Computed values

V2OF4 (C2/c) / vdW-DF2 / magnetic moment: 0.57 Bohr magnetons per atom
HfVSe₄ (P2₁/m) / HSE06+D3(BJ) (remark: doubtful: the cells may be in different spin or electronic states, so their differences needn't come from the stated change) / magnetic moment: 0.20 Bohr magnetons per atom
K3CrH6 (Fm-3m) / BLYP / magnetic moment: 0.30 Bohr magnetons per atom
Cu2MnSiS4 (I-42m) / LDA+U+SOC / magnetic moment: 0.62 Bohr magnetons per atom
TaCo₂Al (Fm3̄m) / PBEsol+SOC / magnetic moment: 0.48 Bohr magnetons per atom; vs measured: saturation moment per atom 0.375 μB
RhAg₂F₈ (100) (C2/m), film thickness 4.8 Å / PBEsol / magnetic moment: 0.18 Bohr magnetons per atom
Mg2TiAu3 (P4/mmm), (110) surface, 6.7 Å film / HSE06 (remark: doubtful) / magnetic moment: 0.21 Bohr magnetons per atom
Fe₂CoPd₃ (110) (P4/mmm), film thickness 5.6 Å / PBEsol / magnetic moment: 1.57 Bohr magnetons per atom